First-principles data

When α-YSF in P4/nmm is calculated with HSE06 hybrid DFT, the calculated energy gap is 2.28 eV.

We ran r2SCAN meta-GGA on Heusler Ni2MnSb in Fm-3m and found that its mean atomic volume is 13.7 A^3/atom. When it is measured, the volume is 13.50 Å³/atom (diffraction).

We ran r2SCAN meta-GGA on tetragonal PtFe6MnN2 in P4/mmm and found that its magnetic moment is 2.04 μB/atom.

We ran r2SCAN meta-GGA on tetragonal CoSrO2 in P4/nmm and found that its maximum magnetic moment on an individual atom is 2.33 μ_B, its μ_0M_s is 0.00 T and its lowest energy among non-FM spin configurations, referenced to FM is -134 meV per magnetic atom.

We ran r2SCAN meta-GGA on rhombohedral MoK3O4F in R3m and found that its mass density is 3.01 g/cm^3, its E_hull (compound itself excluded from the hull) is 14 meV atom⁻¹ and its E_coh per atom is 4.68 eV per atom.

We ran r2SCAN meta-GGA on tetragonal MnPrSiH in P4/nmm and found that its formation energy from the elements is -0.68 eV per atom.

We ran r2SCAN meta-GGA on tetragonal Fe2Ba3O5F2 in I4/mmm and found that its mean atomic volume is 14.9 A^3/atom.

We ran r2SCAN meta-GGA on α-MnAs in P63/mmc and found that its mass density is 6.21 g/cm^3, its E_hull (compound itself excluded from the hull) is -66 meV atom⁻¹, its E_coh per atom is 3.50 eV per atom and its total DOS at the Fermi energy is 0.40 per eV per atom. In experiments on it, the density is 6.17 g/cm³ (powder, 293 K).

We ran r²SCAN+U on tetragonal FeNaO2 in I-42d and found that its magnetic moment is 0.00 μB/atom. In experiments on FeNaO2 (R-3m), the saturation moment per atom is 1.25 μB (in a saturating field, pulsed-field magnetization to 25 T).

When tetragonal Mn2OCl4 in I41/amd is calculated with r²SCAN+U, the mean atomic volume is 21.7 A^3/atom.

We ran r²SCAN fit to orders, Monte Carlo on tetragonal Mn2La2O3Se2 in I4/mmm (transition: Néel) and found that its T_N (fit to magnetic configurations) is 157 K. Measurements on it find a Néel temperature of 168.1 K (by neutron diffraction, on a powder).

When Fe2TiSi in Fm-3m is calculated with r2SCAN meta-GGA, the magnetic moment is 0.00 μB/atom.